Compound & Space group & Case & Theory & Remark & Result & measured \\
\hline
Pt2Sn2TaTe10 & C2/m, #12 & - & SCAN+rVV10 & - & DOS near EF (about ±0.4 eV) 0.461 states/eV per atom & - \\
L12 Ag3In & - & +3.6% uniaxial strain along [111], other dimensions held & PET-OMat-S (machine-learned potential) & - & total energy per atom referenced to zero strain 7.592 meV/atom; longitudinal stress in uniaxial tension (+) or compression (−) 3.250 GPa & - \\
ε-dititanium nitride & P4_2/mnm, #136 & -2.4% biaxial strain in the (100) plane & r2SCAN meta-GGA & - & volume per atom 12 Å³/atom & unstrained Ti2N (P42/mnm): volume = 12.37 Å³/atom (diffraction) \\
Pd4SiGe3 & Pmm2 & - & SevenNet-l3i5 (machine-learned potential) & - & volume per atom 21 Å³/atom & - \\
Cd5CrNi2O8 & P4/mmm & - & SevenNet-0 (machine-learned potential) & without LO-TO splitting & highest phonon wavenumber at q = 0 (without LO–TO splitting) 457 cm-1 & - \\
AlMg2 & P2_1/m, #11 & - & HSE06 hybrid DFT & - & DOS near EF (about ±0.2 eV) 0.380 states/eV per atom; relative energy E_rel (reference: C2/c structure) 9.05 meV/atom & - \\
C6HfMo2Si3 & P3m1, #156 & - & DFT (PBEsol) & - & formation energy per atom 0.2 eV atom⁻¹ & - \\
NbTaTe8 & P422, #89 & - & HSE06 hybrid DFT & - & computed bandgap energy 0.0 eV & - \\
Pd2CuAl4 & R-3m & - & SevenNet-0 (machine-learned potential) & without LO-TO splitting & highest phonon wavenumber at q = 0 (without LO–TO splitting) 288 cm-1 & - \\
C10H5F5Fe & P2_1/m, #11 & at 2 GPa & HSE06+D3 & - & a-axis length 6.508 Å; length of lattice vector b 9.777 Å; density 2.252 g cm⁻³; mean nearest-neighbour distance 1.241 Å; minimum first-shell coordination distance d_min of H 1.075 Å; first-shell H bond distance (max.) 1.076 Å & C10H5F5Fe (P21/m): a = 6.632, b = 10.479, c = 7.011 Å (single crystal, 100 K, single-crystal X-ray diffraction, on the paper's own axes) \\
ScW5 & C2/m, #12 & - & MACE-MPA-0 (machine-learned potential) & - & compression modulus 272 GPa & - \\
CoMo5Pd3Pt & Pmm2, #25 & - & MACE-MPA-0 (machine-learned potential) & - & formation energy per atom 0.0 eV atom⁻¹ & - \\
UFe2P2 & P4/nmm & +1.5% biaxial strain in the (001) plane, other dimensions held & optB86b-vdW & - & net magnetization 0.1 μB per atom & - \\
C2SeTiZr4 & P-6m2, #187 & - & r2SCAN+rVV10 & - & formation energy per atom -0.9 eV atom⁻¹ & - \\
Cu6Hf2TaAs6 & P-31m & -3% biaxial strain in the (11-20) plane & PET-OMAD-S (machine-learned potential) & - & volume per atom 16 Å³/atom & - \\
LaPdGa & P-6m2 & - & PET-OMAD-S (machine-learned potential) & doubtful: it relaxed to a cell whose proportions differ from the given one's by over 8% & volume per atom 22 Å³/atom & - \\
AuLaO2 & P2/c, #13 & - & revM06 & - & computed bandgap energy 3.6 eV & - \\
Zr3IrCoNiAl3 & P-62c & - & r2SCAN meta-GGA & - & volume per atom 16 Å³/atom & - \\
Mo3Se6TaTe2 & P3m1, #156 & - & r2SCAN+D3(BJ) & - & volume per atom 22 Å³/atom & - \\
Co2Mo3Ni & P-6m2, #187 & on the lattice of Mo3Ru2Ni & HSE06 hybrid DFT & - & net magnetization 0.6 μB per atom & - \\
As2Ba2Cd2O & I4/mmm, #139 & - & MACE-MPA-0 (machine-learned potential) & - & compression modulus 46 GPa & - \\
magnesium sulfide & F-43m, #216 & - & DFT (PBEsol) & doubtful: two programs disagree under PBEsol; without LO-TO splitting & highest phonon wavenumber at q = 0 (without LO–TO splitting) 334 cm-1 & MgS (Fm-3m): highest zone-centre phonon = 240 cm⁻¹ (infrared spectroscopy) \\
FeO6RuSr & P312, #149 & - & revTPSS & - & largest on-site spin moment 2.021 Bohr magnetons & - \\
BaO6SrZr2 & Pmm2, #25 & - & DFT (PBEsol) & doubtful & hole effective mass (harmonic mean over directions) 1.381 m₀ & - \\